Ga2BAs3 (P3m1) by PBE → ρ 5.085 g/cm^3, mean NN distance 2.286 angstrom, lattice parameter a 3.852 angstrom, length of lattice vector c 9.530 angstrom, ⟨d⟩ from the B site to its 4 NNs 2.256 angstrom
Ba2HfS4 (I4/mmm) by r²SCAN → calculated direct gap Eg,dir 1.166 eV
La2Co2Sn (Cmce) by PBE → largest atomic spin magnetic moment 0.000 μB
In (Im-3m) by PBE → cell volume per atom 27.8 Å^3/atom [measured: In (I4/mmm): volume 26.02 Å³/atom (diffraction)]